How well do first-principles methods describe brianite (Na2CaMg(PO4)2)?

Volume
- expt.: 11.32 Å³/atom (diffraction)
- calculated, r²SCAN: 11.26 Å³/atom

Density
- expt.: 3 g/cm³ (brianite)
- expt.: 3.17 g/cm³ (brianite, X-ray density)
- expt.: 3.127 g/cm³ (brianite, calculated from X-ray cell)
- expt.: 3.1 g/cm³ (brianite, synthetic)
- calculated, r²SCAN: 3.16 g/cm³